[r2SCAN+rVV10] MgCdS2 (Cmmm): average volume per atom = 25 Å3/atom
[r2SCAN+U] Ca2CoFeO5 (Ima2): average volume per atom = 12 Å3/atom; vs expt.: Ca2CoFeO5 (Pbcm): volume 12.24 Å³/atom (293 K, diffraction)